DFT results

WTi5C4Si2 (P3m1), neutral Ti vacancy (site 3 of 5), 48-atom cell, from the pure elements
functional: r2SCAN+SOC
remark: doubtful: it includes the strain energy of another functional's geometry
E_form: 5.69 eV

Ni7Pd (R-3m)
functional: LDA (VWN)
D(E) averaged from about 0.4 eV below to about 0.4 eV above EF: 1.558 states/eV per atom
spin polarisation near the Fermi level: -61.76 %
largest single-site spin moment (m_max): 0.685 Bohr magnetons

(100) NiLaAs2 surface (P4/nmm), film 4.0 angstroms in thickness
functional: BLYP
WF: 3.73 eV

Sn2PbS2Se (Cmc21)
functional: r²SCAN
mean atomic volume: 28.1 Å3/atom

(110) Bi2SnMg surface (I-42d), film 11.9 angstroms in thickness
functional: GGA-PBEsol
CBM depth below vacuum: 4.33 eV

AlGaPSb (Cm)
functional: GGA-PBEsol
remark: doubtful: the gap is so narrow that the bands may be inverted
electron effective mass: 0.21 m_e

scandium digermanide (ScGe2) (Cmcm), (100) facet, film 5.8 angstroms in thickness
functional: BEEF-vdW
computed energy band gap: 0.00 eV
measured: bulk ScGe2 (Cmcm): band gap = 0 eV (a metal, no gap)

HfSSe (C2/m), sheet, 2 layers
functional: PET-MAD-S 1.6+D3(BJ) (machine-learned potential)
cleavage energy: 0.35 J/m2

SC16 GaAs (Pa-3), Li substituting for Ga, 1 in 32
functional: r²SCAN
a: 6.955 Å
average distance from the impurity site to the 4 nearest atoms: 2.565 Å
relative change in volume per atom: -0.319 %

Ti3C2Si MAX phase, substitutional sulfur impurity at the carbon site (S_C), 1-in-16 replacement
functional: GGA-PBEsol
D(E) averaged from about 0.4 eV below to about 0.4 eV above EF: 0.330 states/eV per atom

Ga2Ta3Zr (Fmm2)
functional: GGA-PBEsol
bulk modulus B0: 179 GPa

SnZr4C2Sb (P-6m2), neutral vacant zirconium site (Va_Zr) (site 1 of 2), supercell size: 32 atoms, reference: pure elements
functional: r2SCAN+SOC
remark: doubtful
E_form: 3.91 eV